First-principles data

crystal & space group & functional & result & experiment \\
\hline
CoRuWTe$_6$ & Pnma, #62 & r²SCAN+rVV10 & heat of formation -0.11 eV/atom & - \\
Cu$_3$GaTe$_4$ & I$\bar{4}$2m, #121 & r²SCAN+rVV10 & net spin moment 0.00 μB per atom & - \\
Ca$_7$Cu$_{17}$O$_{24}$ & Pmm2, #25 & r²SCAN+U & theoretical density 5.14 g/cc; ΔE vs. competing phases 39 meV per atom & - \\
Mn$_4$Cu$_2$AlGe & I4mm, #107 & r²SCAN & shear modulus 47 GPa; Young modulus 122 GPa & - \\
Y2CoSnO6 & P21/c & r²SCAN+U+rVV10 & volume 11.9 Å³ per atom & - \\
alpha-ThSi2-type LaSi2 & I41/amd & r²SCAN & compression modulus 82 GPa & - \\
Y2Ti2Si3 & Pnma & r²SCAN & net spin moment 0.00 μB per atom & - \\
Sc$_2$V$_6$Ru$_{16}$ZnGe$_3$Sb$_4$ & R$\bar{3}$m, #166 & r²SCAN & volume 14.4 Å³ per atom & - \\
Rh$_2$IrSn & Pmmn, #59 & r²SCAN & volume 15.2 Å³ per atom & - \\
La$_2$CuCrO$_6$ & P$\bar{1}$, #2 & r²SCAN+U & shear modulus 53 GPa; Young modulus 143 GPa & - \\
AlHf$_3$N$_5$ & Pnma, #62 & r²SCAN & net spin moment 0.00 μB per atom & - \\
bixbyite indium(III) oxide & - & HSE & volume 13.0 Å³ per atom & volume 12.94 Å³/atom (diffraction) \\
AgInF4 & R-3m & derived from G0W0@HSE06 & G₀W₀ quasiparticle gap opening relative to HSE06 2.13 eV & - \\
VCoAs & Pnma & r²SCAN & max. atomic moment 1.70 μ_B; net magnetization 0.00 T & - \\
Y$_2$Cr$_3$S$_{12}$ & P$\bar{1}$, #2 & HSE & net spin moment 0.00 μB per atom & - \\
FeTa$_3$O$_6$F$_6$ & P$\bar{1}$, #2 & r²SCAN+U+rVV10 & max. atomic moment 4.12 μ_B; net magnetization 0.00 T; min(E$_{non}$-FM) − E$_{FM}$ -1 meV per magnetic atom & - \\